Simulation summary

Crystal & Symmetry & System & Functional & Remark & Result & experimental value \\
\hline
CdHg$_2$Zn$_2$S$_5$ & I$\bar{4}$m2, tetragonal & - & MACE-MPA-0 (machine-learned potential) & - & elastic stiffness coefficient c$_{44}$ 28.55 GPa; Poisson's ratio (Hill) 0.342; polycrystalline longitudinal sound velocity 3.867 km/s; shear sound speed (polycrystalline) 1.897 km/s; θ$_D$ from the mean sound velocity 220.0 K & - \\
MgAgAuGeS$_4$ & I$\bar{4}$, tetragonal & - & SG4 & doubtful: it includes the strain energy of another functional's geometry & formation enthalpy -0.40 eV/atom & - \\
RbAgSb2S4 & C2 & - & MACE-MPA-0 (machine-learned potential) & - & softest optical mode frequency at q = 0 (negative if unstable) -44.10 1/cm & - \\
Ba$_2$ZnAsSb & P2$_1$/m, monoclinic & - & LDA & - & formation enthalpy -0.90 eV/atom & - \\
NbVO5 & P4/nmm & - & LDA+U & doubtful & average electron effective mass 0.96 m0 & - \\
IrO2 & Pa-3 & - & HSE06 & - & V/N 9.5 Å^3/atom & IrO2 (P42/mnm): volume 10.68 Å³/atom (diffraction) \\
HfIrGa$_5$ & P4/mmm, tetragonal & - & PET-OMat-S (machine-learned potential) & - & elastic stiffness coefficient c$_{44}$ 50.17 GPa; Poisson's ratio (Hill) 0.326; polycrystalline longitudinal sound velocity 4.199 km/s; shear sound speed (polycrystalline) 2.133 km/s; θ$_D$ from the mean sound velocity 274.9 K & - \\
CdHgZn$_2$Te$_2$Se$_2$ & P2, monoclinic & - & vdW-DF-cx & - & highest zone-center phonon frequency of the computed cell 210.9 1/cm & - \\
HfPbSi$_2$O$_8$ & I$\bar{4}$m2, tetragonal & - & SG4 & - & average electron effective mass 0.35 m0 & - \\
In$_2$Ga$_2$Te$_5$Se & Cm, monoclinic & - & PBEsol+D3 & doubtful: it includes the strain energy of another functional's geometry & mixing energy relative to InGaSe$_3$ and InGaTe$_3$ in the Cmc21 structure 15.51 meV atom⁻¹ & - \\
TaCo$_3$Zn$_2$ & P4/mmm, tetragonal & - & PBEsol & - & DOS within ~0.2 eV of E$_F$ 0.587 states/eV per atom; DOS spin polarization near E$_F$ 0.21 %; VRH shear modulus G 78.75 GPa; Young's modulus (Voigt–Reuss–Hill average) 209.0 GPa; elastic stiffness coefficient c$_{11}$ 268.4 GPa; elastic stiffness coefficient c$_{12}$ 203.8 GPa & - \\
MgScPtAu & F$\bar{4}$3m, cubic & - & r2SCAN & - & V/N 17.5 Å^3/atom & - \\
BeCd$_3$S$_4$ & P$\bar{4}$3m, cubic & (001) in-plane biaxial strain of +0.5% & BLYP+D3(BJ) & without LO-TO splitting & maximum zone-center phonon frequency (no LO-TO splitting) 481 1/cm & - \\
Zn3HgW2O8 & P1 & -2.4% uniaxial strain along [001] & PET-MAD-S 1.6 (machine-learned potential) & - & strain energy per atom 1.310 meV atom⁻¹; uniaxial tensile stress (negative in compression) -1.257 GPa & - \\
Ti$_3$Ir$_2$CuGaAl$_2$ & Amm2, orthorhombic & - & r2SCAN & - & DOS within ~0.2 eV of E$_F$ 0.414 states/eV per atom & - \\
Cs2SbO3F & I4mm & - & HISS & - & calculated direct band gap 3.816 eV & - \\